Calculated properties

* CsOsCl$_6$ [F$\bar{4}$3m]: DFT-HSE06 calculated smallest direct gap 2.29 eV
* FeNiPt [Imm2]: DFT-r2SCAN mass density 13.39 g cm⁻³, decomposition energy (negative if stable) 46 meV/atom, atomisation energy per atom 5.23 eV per atom, DOS at E$_F$ 0.53 per eV per atom
* CaNi$_2$O$_4$ [I4$_1$/a]: r2SCAN+U atomic volume 11.3 A^3/atom
* CdGaAlTe$_4$ [I$\bar{4}$]: DFT-r2SCAN mass density 5.17 g cm⁻³, decomposition energy (negative if stable) 2 meV/atom, atomisation energy per atom 2.90 eV per atom
* Cs$_3$TlMo$_2$O$_8$ [P$\bar{3}$m1]: DFT-r2SCAN atomic volume 22.6 A^3/atom
* LaOsI [P$\bar{3}$m1]: r2SCAN+rVV10 atomic volume 31.6 A^3/atom
* TlMnCrO4 [Pmmn]: r2SCAN+rVV10 ΔE$_f$ -1.96 eV per atom
* Rb$_2$TeSe$_2$ [Cmc2$_1$]: r2SCAN+rVV10 atomic volume 34.5 A^3/atom
* CrVO4-type AlPO$_4$: AFQMC on cohesion (against r2SCAN) AFQMC correction to the cohesive energy 0.00 eV per atom
* Eu$_2$HF$_3$ [P2$_1$/m]: DFT-r2SCAN atomic volume 14.7 A^3/atom
* Li$_4$CoO$_4$ [P$\bar{1}$]: DFT-r2SCAN net magnetization 0.00 Bohr magnetons per atom
* CsMo$_3$Te$_6$ [P$\bar{1}$]: r2SCAN+rVV10 atomic volume 32.3 A^3/atom
* HgI$_2$ [C2/m]: DFT-HSE06 calculated energy gap 2.61 eV; vs experimental value: HgI2 (tetragonal, P42/nmc): band gap 2.13 eV (298 K)
* Pt3Sb2Se2 [C2/m]: DFT-r2SCAN mass density 10.72 g cm⁻³, decomposition energy (negative if stable) 107 meV/atom, atomisation energy per atom 4.21 eV per atom, DOS at E$_F$ 0.29 per eV per atom
* LaCo [R$\bar{3}$m]: DFT-r2SCAN decomposition energy (negative if stable) 16 meV/atom, DOS at E$_F$ 0.70 per eV per atom
* Li$_2$SrSiS$_4$ [I$\bar{4}$2m]: DFT-r2SCAN calculated smallest direct gap 3.19 eV; vs experimental value: band gap 3.94 eV (powder, 295 K, diffuse reflectance)
* Na$_2$La$_2$ZnO$_5$ [P3m1]: DFT-HSE06 atomic volume 15.4 A^3/atom
* TiSBr [Pmmn]: r2SCAN+rVV10 ΔE$_f$ -1.55 eV per atom
* Cu$_3$OCl$_4$ [P2/c]: rev-vdW-DF2 calculated energy gap 0.23 eV
* α-quartz-type GaAsO$_4$: DFT-HSE06 calculated energy gap 5.42 eV
* Sc$_2$Ti$_2$B$_5$C [Cmcm]: DFT-r2SCAN mass density 4.05 g cm⁻³, decomposition energy (negative if stable) 54 meV/atom, atomisation energy per atom 6.51 eV per atom, DOS at E$_F$ 0.17 per eV per atom
* ThCoSi [I4$_1$md]: DFT-r2SCAN maximum local moment m$_{max}$ 0.77 μB, magnetisation μ$_{0M}$ 0.15 T, magnitude of the spin polarization at the Fermi level 1 %, energy by which FM order is favored over the best competing order 10 meV per magnetic atom
* CaCoF5 [C2/c]: r2SCAN+U net magnetization 0.00 Bohr magnetons per atom
* ZrAuAl [P-6m2]: DFT-r2SCAN atomic volume 18.7 A^3/atom
* Th$_2$Zr$_2$Fe$_{15}$ [R$\bar{3}$m]: the learned potential PET-OMATPES, at its own relaxed structure and not DFT's MLIP-relaxed volume 15.01 A^3/atom, MLIP formation energy (MLIP-relaxed structures) 0.040 eV per atom, MLIP energy above competing phases (MLIP-relaxed structures) 108 meV/atom
* hexagonal ZrP: DFT-r2SCAN net magnetization 0.00 Bohr magnetons per atom
* Ni(NH$_3$)$_2$I$_2$ [Imm2]: HSE06+D3 net magnetization 0.00 Bohr magnetons per atom
* Mg$_2$PtSi [P6$_3$/mmc]: r2SCAN+rVV10 atomic volume 16.7 A^3/atom; vs experimental value: volume 16.73 Å³/atom (diffraction)
* Re$_5$Os$_2$B$_4$ [R$\bar{3}$m]: DFT-r2SCAN atomic volume 11.6 A^3/atom
* Li$_3$Cu$_4$AlSi$_2$ [R$\bar{3}$m]: a learned potential, on a structure that the potential relaxed and DFT didn't MLIP-relaxed volume (no DFT relaxation) 12.44 A^3/atom, formation energy from a machine-learning potential on its own relaxed structure without DFT relaxation -0.158 eV per atom, MLIP energy above competing phases (MLIP-relaxed structure, no DFT relaxation) 65 meV/atom
* Pd$_5$Ag$_3$Sn$_2$ [I4/m]: DFT-r2SCAN atomic volume 16.6 A^3/atom
* SnNbS$_2$ [P6$_3$/mmc]: DFT-PBE atomic volume 21.4 A^3/atom; vs experimental value: volume 20.78 Å³/atom (diffraction)